RPBE against the same mixture relaxed again predicts that orthorhombic KLiSO4 in Pna21, orthorhombic (compare: mixture) has an energy above the competing-phase mixture (RPBE) of -8 meV per atom.
As measured, BeO (P63mc) has a thermal conductivity of 370 W/(m K) (300 K). As measured, BeO (bromellite, P63mc) has a thermal conductivity of 370 W/(m K) (in the basal plane). r²SCAN predicts that beta-BeO has a lattice thermal conductivity along the a axis at 300 K from the Boltzmann transport equation with r2SCAN of 160.80 W m-1 K-1, a lattice thermal conductivity along the b axis at 300 K (BTE, r2SCAN) of 160.80 W m-1 K-1, a lattice thermal conductivity along [001] at 300 K obtained by solving the BTE with r2SCAN force constants of 296.65 W m-1 K-1, a κ-weighted median phonon MFP (r2SCAN, BTE, 300 K) of 106.7 nm, an isotopically pure average lattice thermal conductivity at 300 K (r2SCAN, BTE) of 207.76 W m-1 K-1 and a 4-phonon to total scattering rate ratio τ_4ph⁻¹/τ_tot⁻¹ for heat-carrying modes at 300 K (r2SCAN) of 4.29 %.
Boltzmann equation in r²SCAN, with Ta's mass set to 92.9 gives tetragonal Cu6TaNbS8 in P-4m2, tetragonal (temperature: 300, mass of: Ta, mass: 92.9) a coherence fraction κC/(κP + κC) at 300 K from r2SCAN BTE calculations with one element's mass modified of 3.13 %, a r2SCAN BTE 4ph share of heat-carrying phonon scattering at T = 300 K with mass substitution on one element of 9.4 %, a mean free path Λ50 at which the normalized cumulative κ_lat reaches 0.5 (r²SCAN BTE, one element's mass modified, T = 300 K) of 44.9 nm, a r2SCAN phonon thermal conductivity in the a direction at 300 K from Boltzmann transport theory with one element's mass artificially altered of 4.27 W m-1 K-1, a κl,b (300 K, BTE, r2SCAN, mass substitution on one element) of 4.27 W m-1 K-1 and a κL along c at 300 K (r2SCAN BTE, mass of one atomic species changed) of 4.14 W m-1 K-1.
r²SCAN predicts that tetragonal CaPd4P2(201) surface in P42/mnm, tetragonal has a WF of 4.23 eV.
strained cells' stresses (r²SCAN) predicts that rhombohedral GaAlAsP in R3m, rhombohedral (temperature: 600, bands: hse06, carriers: holes, doping: 19) has an AMSET input longitudinal modulus of 148 GPa.
r²SCAN+U, with HSE06's ε∞ predicts that monoclinic KBaGdMo3O12 in C2, monoclinic has a maximum zone-center phonon frequency with LO-TO splitting of 951 cm^-1.
r²SCAN gives LaMg3Si8 in P-4m2 a formation energy of 0.01 eV per atom.
r²SCAN gives the (11-22) surface of Zr5In3C in P63/mcm a WF of 3.68 eV.